{"compound": "InZnCuSe₃", "space_group": "Cm, monoclinic", "method": "MS-PBEl", "remark": "doubtful: it includes the strain energy of another functional's geometry", "formation energy [eV per atom]": -0.44}
{"compound": "Hg₆TeS₃Se₂", "system": "ultrathin sheet", "method": "PBEsol", "remark": "doubtful: the gap is so narrow that the bands may be inverted", "mean electron effective mass [electron masses]": 0.21}
{"compound": "Cu₃CS₄", "space_group": "I-42m, tetragonal", "system": "ε = +1% along [001], all other strain components zero", "method": "PET-MAD-S 1.6 (machine-learned potential)", "energy relative to the unstrained cell [meV/atom]": 0.648, "uniaxial stress, positive in tension [GPa]": 1.350}
{"compound": "ZrNiGeAs", "space_group": "P4/nmm, tetragonal", "system": "under an applied pressure of 4 GPa", "method": "TASK", "remark": "doubtful: the run may have ended in a false, metastable or unconverged electronic or spin state", "net magnetic moment [μB per atom]": 0.07}
{"compound": "ordered GaSe₀.₇₅S₀.₂₅", "space_group": "Cm, monoclinic", "system": "Cm configuration, 44% heteroatomic pairs", "method": "HSE06+D3", "density [g/cm³]": 4.681, "mean distance to the nearest neighbour [Å]": 2.395, "lattice constant a [Å]": 12.87, "lattice constant b [Å]": 7.434, "lattice constant c [Å]": 8.411, "β of the conventional cell [°]": 105.0}
{"compound": "VZr₂Ge₆", "space_group": "C222, orthorhombic", "method": "BLYP", "volume [Å³ per atom]": 18.6}
{"compound": "AlV₂", "space_group": "Cmcm, orthorhombic", "method": "AM05", "density of states within about 0.2 eV of the Fermi level [states/eV per atom]": 0.894, "energy relative to the I4/mmm structure [meV/atom]": 31.87}
{"compound": "PbPdF₆", "space_group": "R-3m, rhombohedral", "method": "N12", "shear modulus (Hill average) [GPa]": 12.76, "Young's modulus (Hill average) [GPa]": 35.73, "elastic constant C11 [GPa]": 64.22, "elastic constant C12 [GPa]": 54.69, "elastic constant C13 [GPa]": 45.66}
{"compound": "Au2CdZn", "space_group": "P4/mmm", "method": "PBEsol", "formation energy [eV per atom]": -0.21}
{"compound": "Ta₂Se₅", "space_group": "C2/c, monoclinic", "method": "LDA", "remark": "doubtful: it includes the strain energy of another functional's geometry", "formation energy [eV per atom]": -0.48}
{"compound": "VMo2Si3C6", "space_group": "P3m1", "system": "+3% uniaxial strain along [1-100]", "method": "LDA", "density of states within about 0.4 eV of the Fermi level [states/eV per atom]": 0.325}
{"compound": "Mg₄KAs₃", "space_group": "P4/mmm, tetragonal", "method": "HSE06", "calculated band gap [eV]": 1.62}
{"compound": "BSb", "space_group": "P42/mnm", "method": "AM05", "calculated band gap [eV]": 0.61}
{"compound": "titanium aluminum carbide 312 MAX phase", "system": "under biaxial strain of -2% in the (11-20) plane", "method": "PBEsol", "density of states within about 0.4 eV of the Fermi level [states/eV per atom]": 0.315, "energy relative to the unstrained cell [meV/atom]": 12.28, "mean in-plane stress, positive in tension [GPa]": -8.175}
{"compound": "copper aluminum diselenide (CuAlSe₂)", "space_group": "P4₂/m, tetragonal", "method": "r2SCAN", "volume [Å³ per atom]": 26.3, "experimental value": "CuAlSe2 (I-42d): volume = 21.54 Å³/atom (diffraction)"}
{"compound": "Pb₂GeCl₆", "space_group": "C2/m, monoclinic", "system": "keeping the Pb₂GeBr₆ lattice", "method": "LDA", "mean electron effective mass [electron masses]": 0.75}
{"compound": "AlMn₂CrB₄", "space_group": "Pmmm, orthorhombic", "method": "LDA", "density of states within about 0.2 eV of the Fermi level [states/eV per atom]": 0.689}
{"compound": "sulphur dioxide (SO₂)", "space_group": "Aea2, orthorhombic", "method": "LDA", "mean electron effective mass [electron masses]": 1.61}
{"compound": "BiBaSe₂F", "space_group": "P4/nmm, tetragonal", "system": "+1% uniaxial strain parallel to [110]", "method": "r2SCAN", "energy relative to the unstrained cell [meV/atom]": 0.638, "uniaxial stress, positive in tension [GPa]": 0.816}
{"compound": "C₁₄H₁₂N₂O₄", "space_group": "P-1, triclinic", "method": "HSE06+D3(BJ)", "remark": "doubtful", "hole mass (harmonic mean over directions) [m_e]": 3.584}
{"compound": "ordered AgSn₀.₅Si₀.₅Te₂", "space_group": "P1, triclinic", "system": "+3% uniaxial strain parallel to [010]", "method": "HSE06", "calculated smallest direct gap [eV]": 0.787}
{"compound": "Zn₃Cu₂Ni₃", "space_group": "Immm, orthorhombic", "method": "r2SCAN", "calculated band gap [eV]": 0.00}
{"compound": "C₆H₂I₄", "space_group": "P2₁/c, monoclinic", "method": "MS-B86bl", "mean electron effective mass [electron masses]": 1.16}
{"compound": "CF4", "space_group": "C2/c", "system": "at 2 GPa", "method": "rVV10", "remark": "without LO-TO splitting", "highest zone-center phonon frequency [cm⁻¹]": 1219}
{"compound": "WV₃CN₂", "space_group": "Imm2, orthorhombic", "system": "under biaxial strain of -2.4% in the (010) plane", "method": "r2SCAN", "density of states within about 0.2 eV of the Fermi level [states/eV per atom]": 0.529, "mean in-plane stress, positive in tension [GPa]": -21.24}
{"compound": "Zr2PdS6", "space_group": "P-1", "method": "MS-B86bl", "mean electron effective mass [electron masses]": 0.41}
{"compound": "Ru₂SrS₆", "space_group": "P-31m, trigonal", "method": "r2SCAN", "elastic constant C44 [GPa]": 67.71, "Poisson's ratio (Hill average)": 0.265, "longitudinal speed of sound in a polycrystal [km/s]": 6.050, "transverse speed of sound in a polycrystal [km/s]": 3.419, "elastic Debye temperature [K]": 423.9}
{"compound": "zinc-blende indium antimonide", "space_group": "F-43m, cubic", "method": "r2SCAN", "formation energy [eV per atom]": -0.24, "experimental value": "formation enthalpy = -30.5 kJ/mol (cubic, 298 K)"}
{"compound": "Nb₁₁Ti", "space_group": "Immm, orthorhombic", "system": "under an applied pressure of 8 GPa", "method": "PBEsol", "density of states within about 0.4 eV of the Fermi level [states/eV per atom]": 1.369}
{"compound": "In₃Co₄Mg", "space_group": "P4/mmm, tetragonal", "method": "HSE06", "bulk modulus [GPa]": 144}
{"compound": "orthorhombic dinickel silicide", "system": "ε = +2% along [010], all other strain components zero", "method": "r2SCAN", "density of states within about 0.4 eV of the Fermi level [states/eV per atom]": 0.407, "energy relative to the unstrained cell [meV/atom]": 4.891, "uniaxial stress, positive in tension [GPa]": 7.049}
{"compound": "C4Cl6Ge2O4Ru", "space_group": "P21/c", "system": "at 4 GPa", "method": "rVV10", "volume [Å³ per atom]": 18.0, "experimental value": "C4Cl6Ge2O4Ru (P21/c) at ambient pressure: volume = 22.58 Å³/atom (diffraction)"}